{"compound": "NaInS2", "space_group": "R-3m", "method": "PET-OMat-S (machine-learned potential)", "modulus of rigidity (Hill average) [GPa]": 27.20, "VRH Young's modulus [GPa]": 68.30, "ν_VRH": 0.256, "polycrystalline longitudinal elastic wave velocity vl [km s⁻¹]": 4.622, "shear sound speed (polycrystalline) [km s⁻¹]": 2.648, "Debye temperature ΘD from the average sound velocity [K]": 314.4}
{"compound": "LiFe6Ge4", "space_group": "R-3m", "method": "PET-OMat-S (machine-learned potential)", "remark": "not the ground state", "volume per atom [Å³ per atom]": 12.9, "measured": "volume = 13.13 Å³/atom (diffraction)"}
{"compound": "gamma-GaSe", "space_group": "R3m", "system": "neutral Ga vacancy (site 1 of 2), under +2% of biaxial strain in the (0001) plane, 64-atom cell, Se-rich", "method": "PBE+D3(BJ)", "energy of formation [eV]": 1.27}
{"compound": "ScInAl2O6 (scandium indium aluminum oxide)", "space_group": "Cm", "method": "DFT (LDA)", "remark": "doubtful: it includes the strain energy of another functional's geometry", "enthalpy of mixing ΔH_mix from the Cm end members InAlO3 and ScAlO3 [meV/atom]": 40.18}
{"compound": "Sc2TaNbO8 (scandium tantalum niobium oxide)", "space_group": "P2", "method": "DFT-PBE", "modulus of rigidity (Hill average) [GPa]": 67.84, "VRH Young's modulus [GPa]": 179.8, "highest Γ-point phonon frequency of the simulation cell [cm^-1]": 794.2, "enthalpy of mixing ΔH_mix from the P2/c end members ScTaO4 and ScNbO4 [meV/atom]": -0.003, "ν_VRH": 0.325, "polycrystalline longitudinal elastic wave velocity vl [km s⁻¹]": 6.771}
{"compound": "intermetallic ScAu2In", "system": "film, in (110) orientation,, thickness ≈ 7 Å, Pd substituted for the outermost Au", "method": "DFT-r2SCAN", "remark": "doubtful", "electronic DOS in a window of about ±0.2 eV centered on the Fermi energy [states/eV per atom]": 0.510}
{"compound": "A15 Mo3Os", "method": "DFT-r2SCAN", "electronic DOS in a window of about ±0.4 eV centered on the Fermi energy [states/eV per atom]": 0.925}
{"compound": "Sc2Pt3Si2 (scandium platinum silicide)", "space_group": "Pbam", "system": "(010) slab, 4.4 Å thick film", "method": "DFT-PBE", "electronic DOS in a window of about ±0.2 eV centered on the Fermi energy [states/eV per atom]": 0.627}
{"compound": "(110) intermetallic AgCuNiSn surface", "space_group": "F-43m", "system": "6.5 Å thick film", "method": "DFT-PBEsol", "remark": "doubtful", "electronic DOS in a window of about ±0.2 eV centered on the Fermi energy [states/eV per atom]": 0.427}
{"compound": "SnHfO4 (tin hafnium oxide)", "space_group": "I4_1md", "system": "(110) slab, 9.7 Å thick film", "method": "revPBE", "ionization energy [eV]": 7.53}
{"compound": "CdHgSe2 (cadmium mercury selenide)", "space_group": "Pmn2_1", "method": "DFT-PBE", "volume per atom [Å³ per atom]": 30.2}
{"compound": "NbSSe", "space_group": "P-3m1", "method": "PBE+D3(BJ)", "E_form [eV atom⁻¹]": -1.00}
{"compound": "α-Sn", "space_group": "Fd-3m", "system": "(111) surface, 11.3 Å film, hydrogen-capped", "method": "DFT-PBEsol", "E_surf with the bulk solid and H2 molecules as reference states [J/m^2]": 0.391}
{"compound": "(0001) intermetallic CaMg2Bi2 surface", "space_group": "P-3m1", "system": "15.2 Å thick film", "method": "DFT-PBEsol", "EA [eV]": 3.20}
{"compound": "6R-TaS2", "space_group": "R3m", "system": "neutral vacancy on the sulfur sublattice (site 2 of 4), 24-atom host supercell, Ta-rich regime", "method": "PET-MAD-S 1.6 (machine-learned potential)", "remark": "doubtful: it includes the strain energy of another functional's geometry", "energy of formation [eV]": 1.46}
{"compound": "NiFe", "space_group": "Fmmm", "system": "neutral Ni-on-Fe antisite (next to 6 Fe and 6 Ni), 32-atom cell, Ni-rich", "method": "PET-OMat-S (machine-learned potential)", "energy of formation [eV]": -0.27}